{"formula": "ordered Cd0.5Hg0.5S", "sg": "P3m1", "case": "P3m1 chemical order, 50% hetero-pairs", "xc": "PBEsol", "volume [Å³ per atom]": 25.1}
{"formula": "tetragonal KSbF6", "sg": "P42/mcm", "case": "under an applied pressure of 5 GPa", "xc": "WC", "volume [Å³ per atom]": 14.9}
{"formula": "Mg3P2", "sg": "P-3m1", "xc": "PBE", "volume [Å³ per atom]": 19.6, "experiment": "Mg3P2 (Pn-3m): volume 20.75 Å³/atom (diffraction)"}
{"formula": "SnSi3O8", "sg": "Immm", "case": "+3% biaxial strain in the (010) plane", "xc": "r2SCAN+D3(BJ)-ATM", "volume [Å³ per atom]": 9.2}
{"formula": "Li2Ag3In3", "sg": "Cm", "case": "+1.5% biaxial strain in the (001) plane", "xc": "PBE", "volume [Å³ per atom]": 19.6}
{"formula": "cubic BaTiO3", "sg": "Pm-3m", "case": "(001)-plane biaxial strain: -2%", "xc": "PBE", "volume [Å³ per atom]": 12.8, "experiment": "unstrained BaTiO3 (Pm-3m): volume 13.61 Å³/atom (diffraction)"}
{"formula": "FeCo3PtNi3", "sg": "P-4m2", "case": "[001] axis strained uniaxially by +1.6%", "xc": "PBEsol", "volume [Å³ per atom]": 11.2}
{"formula": "Cs2CuScCl6", "sg": "P-3m1", "case": "(11-20)-plane biaxial strain: -1%", "xc": "PBEsol", "volume [Å³ per atom]": 26.5}
{"formula": "AgCu7O4", "sg": "P2/m", "case": "+1.5% biaxial strain in the (010) plane", "xc": "PET-OMAD-S (machine-learned potential)", "volume [Å³ per atom]": 13.1}
{"formula": "Cu3Se2Te", "sg": "P3m1", "case": "(0001)-plane biaxial strain: +1%", "xc": "PET-OMat-S (machine-learned potential)", "volume [Å³ per atom]": 21.7}
{"formula": "YPb2TaO6", "sg": "P4/mmm", "case": "under an applied pressure of 12 GPa", "xc": "PBE", "volume [Å³ per atom]": 13.9}
{"formula": "WPF", "sg": "P-6m2", "xc": "rev-vdW-DF2", "volume [Å³ per atom]": 15.0}
{"formula": "WMo2ReTe8", "sg": "Pmm2", "xc": "rev-vdW-DF2", "volume [Å³ per atom]": 25.4}
{"formula": "MgBeS4", "sg": "P21/c", "xc": "PBE", "volume [Å³ per atom]": 16.6}
{"formula": "K3Fe2F7", "sg": "I4/mmm", "xc": "PBE+U", "volume [Å³ per atom]": 15.9}
{"formula": "K2SnCl6", "sg": "P21/c", "xc": "PBEsol", "volume [Å³ per atom]": 28.0, "experiment": "K2SnCl6 (P4/mnc): volume 27.61 Å³/atom (diffraction)"}